r2SCAN+rVV10 with independent particles and HSE06's gap, at long wavelengths gives LiScCl$_4$ [P2/m] a long-wavelength birefringence in the independent-particle approximation of 0.088 and a zero-frequency IPA refractive index n(0) of 1.81.
r2SCAN with independent particles and r2SCAN's gap, at long wavelengths gives Cs$_2$NiP$_2$ [Cmcm] a long-wavelength birefringence in the independent-particle approximation of 0.539 and a zero-frequency IPA refractive index n(0) of 2.88.
r2SCAN with independent particles and HSE06's gap, at long wavelengths predicts that B$_4$P$_4$N$_4$Se$_3$ [C2/m] has a long-wavelength birefringence in the independent-particle approximation of 0.088 and a zero-frequency IPA refractive index n(0) of 2.10.
r2SCAN+rVV10 with independent particles and HSE06's gap, at long wavelengths predicts that Ge$_6$SiAs$_4$ [Cm] has a long-wavelength birefringence in the independent-particle approximation of 0.099 and a zero-frequency IPA refractive index n(0) of 3.78.
r2SCAN with independent particles and r2SCAN's gap, at long wavelengths gives chalcopyrite CdGeP$_2$ a long-wavelength birefringence in the independent-particle approximation of 0.017 and a zero-frequency IPA refractive index n(0) of 3.34. Experiment gives CdGeP2 (I-42d) a size of the birefringence of 0.0135 (at 2100 nm, optically positive, prism) and a refractive index of 3.15 (chalcopyrite, at 10600 nm).
r2SCAN+rVV10 with independent particles and HSE06's gap, at long wavelengths gives Cs$_2$PtS$_2$ [Immm] a long-wavelength birefringence in the independent-particle approximation of 0.504 and a zero-frequency IPA refractive index n(0) of 2.32.
r2SCAN with independent particles and HSE06's gap, at long wavelengths predicts that Ga$_4$Si$_3$O$_8$ [P-1] has a long-wavelength birefringence in the independent-particle approximation of 0.189 and a zero-frequency IPA refractive index n(0) of 2.05.
r2SCAN+rVV10 with independent particles and HSE06's gap, at long wavelengths predicts that Na$_4$Te$_3$ [R-3m] has a long-wavelength birefringence in the independent-particle approximation of 1.207 and a zero-frequency IPA refractive index n(0) of 2.49.
r2SCAN with independent particles and HSE06's gap, at long wavelengths gives AgMgF$_5$ [C2/c] a long-wavelength birefringence in the independent-particle approximation of 0.396 and a zero-frequency IPA refractive index n(0) of 1.72.
r2SCAN+rVV10 with independent particles and HSE06's gap, at long wavelengths predicts that InSb2Se4Cl [C2/m] has a long-wavelength birefringence in the independent-particle approximation of 0.352 and a zero-frequency IPA refractive index n(0) of 3.31.
r2SCAN with independent particles and G0W0's gap, at long wavelengths predicts that TeSe [P1] has a long-wavelength birefringence in the independent-particle approximation of 0.825 and a zero-frequency IPA refractive index n(0) of 4.12. In the lab, TeSe (phase not stated) shows a refractive index of 2.8 (film, at 550 nm).
r2SCAN with independent particles and r2SCAN's gap, at long wavelengths gives RbAg$_2$HS$_2$ [I4mm] a long-wavelength birefringence in the independent-particle approximation of 0.126 and a zero-frequency IPA refractive index n(0) of 2.37.
r2SCAN+D4 with independent particles and r2SCAN+D4's gap, at long wavelengths predicts that SbSCl [Pna21] has a long-wavelength birefringence in the independent-particle approximation of 0.377 and a zero-frequency IPA refractive index n(0) of 2.73.
r2SCAN with independent particles and r2SCAN's gap, at long wavelengths gives BaMgBiH [P3m1] a long-wavelength birefringence in the independent-particle approximation of 0.233 and a zero-frequency IPA refractive index n(0) of 2.99.
r2SCAN with independent particles and HSE06's gap, at long wavelengths predicts that Hg3TiMoO2F8 [Pc] has a long-wavelength birefringence in the independent-particle approximation of 0.418 and a zero-frequency IPA refractive index n(0) of 2.00.
r2SCAN+rVV10 with independent particles and HSE06's gap, at long wavelengths gives Nb$_3$TeCl$_7$ [P-3m1] a long-wavelength birefringence in the independent-particle approximation of 0.382 and a zero-frequency IPA refractive index n(0) of 2.58.